DFT results

tetragonal Ru₂Ge₃ in P4̄c2 / r2SCAN / cell volume per atom 15 A^3/atom; vs experiment: volume = 14.76 Å³/atom (diffraction)
cubic lead diiodide in Pa3̄ / PBE / cell volume per atom 43 A^3/atom; vs experiment: PbI2 (R-3m): volume = 41.84 Å³/atom (diffraction)
hexagonal Mn₂OsBe₃ in P6₃/mmc / r2SCAN / highest magnetic moment on any atom 3.53 Bohr magnetons / μ0M 0.00 T / absolute spin polarisation at the Fermi level 0.0 % / energy of the lowest non-ferromagnetic order relative to the ferromagnetic state -190 meV per magnetic atom
monoclinic BaY(BO₃)(CO₃) in P2₁/m / PBE / density 4.26 g/cm3 / E_hull (compound itself excluded from the hull) 25 meV per atom / cohesive energy (E_coh) 6.57 eV atom⁻¹